Simulation summary

With HSE06, we obtain for Mg10C9N18Cl2 in #164 a calculated band-gap energy of 5.15 eV.
Calculations on K2Cu4O17S4 in #114 with r²SCAN+U yield a calculated band-gap energy of 2.11 eV.
With DD-RSH-CAM with spin-orbit coupling, we obtain for Mg2YCa2LiS6 in #12 a calculated band-gap energy of 3.93 eV.
With HSE06, we obtain for Mo6RhY11Ba18O54 in #2 a calculated band-gap energy of 1.79 eV.
Calculations on TiGeO4 in Cmmm with HSE06 yield a calculated band-gap energy of 2.91 eV.
Calculations on NbSc30GdTe16S32 in #1 with HSE06 yield a calculated band-gap energy of 1.10 eV.
Calculations on Sn2SrO5 in #63 with HSE06 yield a calculated band-gap energy of 3.09 eV.
With r²SCANh, we obtain for Cu15LiB16OSe31 in #1 a calculated band-gap energy of 2.31 eV.
With HSEsol, we obtain for In32Sb2Te15S31 in #8 a calculated band-gap energy of 1.28 eV.
With r2SCAN, we obtain for BiPt2Nd2Pr3 in #121 (remark: 4f levels left out) a calculated band-gap energy of 0.00 eV.
Calculations on MoBSb in #12 with r2SCAN yield a calculated band-gap energy of 0.00 eV.
Calculations on ScAuMgO3 in #160 with HSE06 yield a calculated band-gap energy of 3.21 eV.
In the lab, In0.5Ga0.5N (alloy, wurtzite, P63mc) shows a band gap of 1.75 eV (film, 295 K, optical absorption). With G0W0 with spin-orbit coupling, we obtain for GaInN2 in #122 a calculated band-gap energy of 1.49 eV.
With r2SCAN, we obtain for ZnCaN in #129 a calculated band-gap energy of 0.00 eV.
Calculations on Mo3Li2Te4 in #2 (no spin) with r²SCAN+rVV10 yield a calculated band-gap energy of 0.89 eV.
Calculations on SnAl2In6ZnN10 in #1 with r2SCAN yield a calculated band-gap energy of 0.73 eV.
With r2SCAN, we obtain for Sc6Ba2C3Te6 in #162 a calculated band-gap energy of 0.00 eV.
With r²SCAN+rVV10, we obtain for ZnCs2O2 in #72 a calculated band-gap energy of 2.81 eV.
Calculations on Ca6Ga2As2Se5 in P63/mmc with r²SCAN+rVV10 yield a calculated band-gap energy of 1.00 eV.
Calculations on tetragonal NbSrO3 with r2SCAN yield a calculated band-gap energy of 0.00 eV.
Calculations on Al2GaCoO6 in #13 with HSE06 yield a calculated band-gap energy of 3.92 eV.
With HSE06, we obtain for Hf3Sc2N6 in #12 a calculated band-gap energy of 1.41 eV.
Calculations on Ga11In12Si2P23 in #156 with r²SCANh yield a calculated band-gap energy of 0.42 eV.
With r²SCAN+rVV10, we obtain for Bi12Hg2Pt11Pd4Te2 in #166 a calculated band-gap energy of 0.00 eV.